DFT results

| Formula | Space group | System | measured | Theory | Theoretical band gap [eV] |
|---|---|---|---|---|---|
| cubic RhZnSb | F-43m | - | - | hybrid DFT (HSE06) | 0.00 |
| Ni₂AuIn₄ | - | (10-11)-cut slab, around 7 Å in thickness, indices relative to the ordered structure's axes, outermost In exchanged for Bi | - | DFT (PBEsol) | 0.00 |
| SrCa2As2P | Amm2 | - | - | hybrid DFT (HSE06) | 0.64 |
| Sn3As2S6 | P-3 | - | - | HISS | 1.10 |
| RbIF | - | (101)-cut slab, around 8 Å in thickness, indices relative to the ordered structure's axes, outermost Rb exchanged for K | - | HISS | 3.06 |
| WTiO4 | I41md | - | - | hybrid DFT (HSE06) | 0.00 |
| (11-20)-oriented rhombohedral Ag₃Al₄ surface | R-3m | slab thickness = 4.4 Å | - | DFT (PBEsol) | 0.00 |
| (10-10)-oriented hexagonal TaAu₅ surface | P-62m | slab thickness = 17.1 Å | - | r²SCAN+SOC | 0.00 |
| (100)-oriented orthorhombic SnO₂ surface | Pnma | slab thickness = 9.2 Å | bulk SnO2 (P42/mnm): band gap 3.59 eV | hybrid DFT (HSE06) | 1.88 |
| orthorhombic Zr₂NiPt | Pmc2₁ | - | - | hybrid DFT (HSE06) | 0.00 |
| tetragonal TaRuRhGe | I-4m2 | - | - | hybrid DFT (HSE06) | 0.00 |
| (001)-oriented orthorhombic SrZnGa₂ surface | Cmcm | slab thickness = 6.7 Å | - | hybrid DFT (HSE06) | 0.00 |
| YIn6 | P4/nbm | (101) surface, 7.7 Å film | - | hybrid DFT (HSE06) | 0.00 |
| (010)-oriented monoclinic Sn₆SSe₅ surface | C2/m | slab thickness = 12.6 Å | - | hybrid DFT (HSE06) | 1.09 |
| trigonal GeI₂ | P-3m1 | - | - | HSE12s | 2.56 |
| monoclinic MgCd₂ZnTe₄ | Cm | - | - | DFT (r2SCAN) | 1.49 |